First-principles data

Calculations on La3Si2I2 [No. 71] with r²SCAN+rVV10 yield an atomic volume of 32.2 Å³/atom.
Calculations on zircon-type erbium orthovanadate with r²SCAN yield an atomic volume of 12.9 Å³/atom. In experiments on it, the volume is 13.17 Å³/atom (diffraction).
Calculations on Bi2GeTe4 [No. 160] with r²SCAN+rVV10 yield an atomic volume of 33.1 Å³/atom. Experimentally, Bi2GeTe4 (R-3m) has a volume of 29.61 Å³/atom (diffraction).
Calculations on Cd2ZnBr6 [No. 8] with r²SCAN+rVV10 yield an atomic volume of 28.3 Å³/atom.
With r²SCAN, we obtain for PdPt7 [Fm-3m] an atomic volume of 15.2 Å³/atom.
With r²SCAN+rVV10, we obtain for LiInSi2As4 [No. 7] an atomic volume of 22.8 Å³/atom.
Calculations on VMoO5(OH) [No. 8] with r²SCAN yield an atomic volume of 12.7 Å³/atom.
Calculations on Tl4PbTe3 [No. 140] with r²SCAN+rVV10 yield an atomic volume of 32.5 Å³/atom. As measured, it has a volume of 31.96 Å³/atom (diffraction).
With r²SCAN+rVV10, we obtain for cesium silver indium chloride double perovskite [No. 225] an atomic volume of 28.3 Å³/atom. When it is measured, the volume is 28.68 Å³/atom (213 K, diffraction).
With r²SCAN, we obtain for LiGeAsTe [No. 29] an atomic volume of 26.4 Å³/atom.
With HSE06+D3, we obtain for Ga(NH2)F2 [No. 38] an atomic volume of 9.7 Å³/atom.
Calculations on lead zinc tungstate [No. 146] with r²SCAN yield an atomic volume of 13.0 Å³/atom.
With r²SCAN+rVV10, we obtain for Sn2SiF8 [C2] an atomic volume of 13.6 Å³/atom.
Calculations on lead monoxide [No. 129] with HSE06 yield an atomic volume of 22.3 Å³/atom. Measurements on it find a volume of 19.84 Å³/atom (diffraction).
With r²SCAN, we obtain for BaPdSi3 [No. 107] an atomic volume of 19.9 Å³/atom.
Calculations on W2BeB [No. 38] with r²SCAN yield an atomic volume of 10.8 Å³/atom.